Computed values

Within GGA-PBEsol, LiCuB2C2 in Imm2 is found to have a volume of 8.0 Å³/atom.
tetragonal tungstia in P4/nmm (-1% isotropic strain within the (100) plane) was studied in r²SCAN, where its volume equals 13.8 Å³/atom. Experimentally, unstrained WO3 (P4/nmm) has a volume of 13.83 Å³/atom (diffraction).
Within PET-OMAD-S (machine-learned potential), GeSi2N4 in Pm (under uniaxial strain of +1.5% in the [100] direction) is found to have a volume of 11.2 Å³/atom.
Within RPBE, TaRuCo2 in P4/mmm is found to have a volume of 13.2 Å³/atom.